Compound & Symmetry & System & measured & Method & Remark & Result \\
\hline
W2B & I4/mcm & Hf substituting for W, 1 in 16 & - & GGA-PBEsol & - & density of states within about 0.4 eV of the Fermi energy 0.511 states/eV per atom \\
TiSnS$_{3}$Se & Cm, No. 8 & 2D sheet, number of layers: 2 & - & r2SCAN+D3(BJ) & doubtful & electron affinity 6.4 eV \\
HfTi$_{3}$C$_{2}$N$_{2}$ & P4/mmm, No. 123 & - & - & r²SCAN & - & unit-cell edge length a 4.392 Å; unit cell dimension c 4.342 Å \\
Sn$_{4}$OF$_{6}$ & P2$_{1}$2$_{1}$2$_{1}$, No. 19 & - & a = 4.94 Å (single crystal, single-crystal X-ray diffraction, on the paper's own axes) & HSE06 & - & unit-cell edge length a 5.084 Å; cell parameter along the b axis 11.04 Å; unit cell dimension c 16.56 Å; ρ$_{calc}$ 4.321 g/cm3; average nearest-neighbour interatomic distance 2.084 Å; shortest interatomic contact 2.070 Å \\
AlSn5Ge8Te14 & P1 & close pair & - & GGA-PBEsol & - & shortest Al–Al distance 4.222 Å \\
SrBe$_{2}$N$_{2}$ (strontium beryllium nitride) & I4/mcm, No. 140 & (1 0 1) slab, 8.9 Å slab & - & r²SCAN & - & calculated band gap 2.1 eV \\
rock salt BaO & - & silicon on the oxygen site, 3.7% Si doping & undoped BaO (rocksalt, Fm-3m): band gap = 4.0 eV & HSE06 & doubtful: the cells may be in different spin or electronic states, so their differences needn't come from the stated change & calculated largest energy gap near the Fermi level 1.093 eV; calculated highest occupied to lowest unoccupied eigenvalue gap 1.093 eV \\
AlNbO$_{4}$ (aluminum niobium oxide) & P2$_{1}$2$_{1}$2, No. 18 & - & - & HSE06 & - & heat of formation -2.9 eV per atom \\
Rh$_{5}$Sn intermetallic & Cmmm, No. 65 & - & - & r²SCAN & - & unit-cell edge length a 3.873 Å; cell parameter along the b axis 11.65 Å; unit cell dimension c 3.892 Å \\
IrCo intermetallic & R3m, No. 160 & - & - & GGA-PBEsol & not the ground state & unit-cell edge length a 2.635 Å; unit cell dimension c 49.80 Å \\
Sr$_{2}$AuBiO$_{6}$ (strontium gold bismuth oxide) & C2/m, No. 12 & neutral bismuth interstitial, 50-atom cell, μ$_{i}$ = μ$_{i}$(pure element) & - & r2SCAN+D3(BJ)-ATM & - & formation energy E$_{f}$ 2.0 eV \\
M-YTaO$_{4}$ & C2/c, No. 15 & cerium on the yttrium site, sublattice concentration 1/4 & - & MS0 & - & total spin magnetic moment of the cell 1 μ_B; largest atomic spin magnetic moment 0.878 μ_B \\
PbCdZn$_{2}$Se$_{4}$ (lead cadmium zinc selenide) & I$\bar{4}$, No. 82 & lithium on the lead site, sublattice concentration 1/4 & - & r²SCAN & - & calculated largest energy gap near the Fermi level 1.114 eV; calculated highest occupied to lowest unoccupied eigenvalue gap 0.000 eV \\
WTe$_{2}$ (tungsten telluride) & - & sulfur on the tellurium site in a sheet, sublattice concentration 1/24 & - & HLE17 & doubtful & VBM depth below vacuum 5.9 eV \\
Ca$_{3}$YHf$_{2}$As$_{6}$ (calcium yttrium hafnium arsenide) & C2/m, No. 12 & (0 1 0) slab, 11.9 Å slab & - & GGA-PBEsol & - & density of states within about 0.2 eV of the Fermi energy 0.358 states/eV per atom \\
PtCu$_{4}$ intermetallic & I4/m, No. 87 & - & - & SOGGA & - & density of states within about 0.2 eV of the Fermi energy 0.335 states/eV per atom \\
La2AuGe & - & (110) film, about 10 Å thick (on the ordered crystal's own axes), with Lu for the outermost La & - & GGA-PBEsol & - & work function 3.7 eV \\
HfSn$_{3}$O$_{8}$ (hafnium tin oxide) & Cm, No. 8 & neutral tin vacancy (site 3 of 3), 36-atom supercell & - & r2SCAN+D3(BJ)-ATM & - & total spin magnetic moment of the cell 4 μ_B; largest atomic spin magnetic moment 0.842 μ_B \\
Ca$_{4}$Al$_{3}$GaAs$_{4}$O$_{4}$ & Cm, No. 8 & - & - & r2SCAN+D3(BJ) & doubtful: it includes the strain energy of another functional's geometry & ΔH$_{mix}$ relative to CaAlAsO (P63mc) and CaGaAsO (P63mc) 0.813 meV/atom \\
Bi$_{2}$Se$_{2}$Te(1 0 0) surface & Immm, No. 71 & 12.7 Å slab & bulk Bi2Se2Te (alloy, R-3m): band gap = 0.25 eV (ARPES at 10-80 K) & HSE06 & - & calculated minimum direct band gap 1.467 eV \\
Ba$_{2}$RhNi intermetallic & R3m, No. 160 & - & - & GGA-PBEsol & without LO-TO splitting & maximum zone-center phonon frequency (no LO-TO splitting) 231 cm^-1 \\
BaMgAg$_{2}$In intermetallic & I$\bar{4}$m2, No. 119 & cesium on the barium site, sublattice concentration 1/5 & - & HLE17 & - & density of states within about 0.4 eV of the Fermi energy 0.541 states/eV per atom \\
CsTlIn2I4 & P2/m & neutral In vacancy (site 1 of 2), 32-atom cell, from the pure elements & - & WC & doubtful: it includes the strain energy of another functional's geometry & formation energy E$_{f}$ 0.9 eV \\
TaMoCuAl$_{8}$ intermetallic & Cm, No. 8 & - & - & optB88-vdW & doubtful: the average over energy may be far from the value at the Fermi level itself, and can even change the other way & density of states within about 0.4 eV of the Fermi energy 0.252 states/eV per atom \\
In$_{3}$PAs$_{2}$(10$\bar{1}$0) surface & P$\bar{3}$m1, No. 164 & 10.2 Å slab & - & HSE06 & - & work function 4.6 eV \\
Sr$_{2}$NiCu intermetallic & P6$_{3}$/mmc, No. 194 & - & - & GGA-PBEsol & - & K$_{0}$ 26 GPa \\
Al$_{3}$B$_{5}$N$_{5}$P$_{3}$ & Cm, No. 8 & 2D sheet, thickness 1 layer & - & HSEsol & doubtful & VBM depth below vacuum 5.3 eV \\
W & Im-3m & - & - & BLYP & - & density of states within about 0.4 eV of the Fermi energy 0.496 states/eV per atom \\
PdSbF6 & Fm-3m & - & - & GGA-PBEsol & - & Poisson's ratio (Hill) 0.389; v$_{L}$ (polycrystal) 4.734 km s⁻¹; S-wave velocity of the polycrystalline material 2.019 km s⁻¹; Debye temperature from elastic constants 259.5 K \\
Sr$_{2}$TiO$_{3}$F$_{2}$ & P4/nmm, No. 129 & vanadium on the titanium site, 12.5% V doping & - & r2SCAN+D3(BJ) & - & total spin magnetic moment of the cell 1 μ_B; largest atomic spin magnetic moment 0.737 μ_B \\
ordered In$_{0.75}$Al$_{0.25}$Sb & Cm, No. 8 & tin on the antimony site (site 7 of 8), sublattice concentration 1/16 & - & r²SCAN & - & unit-cell edge length a 30.03 Å; cell parameter along the b axis 4.529 Å; unit cell dimension c 7.942 Å; mean distance between the dopant and its 4 nearest neighbours 2.781 Å; change in average atomic volume -0.069 % \\
BaSi$_{2}$ (barium silicide) & R$\bar{3}$m, No. 166 & strontium on the barium site, sublattice concentration 1/8 & - & HSEsol & - & density of states within about 0.4 eV of the Fermi energy 0.214 states/eV per atom \\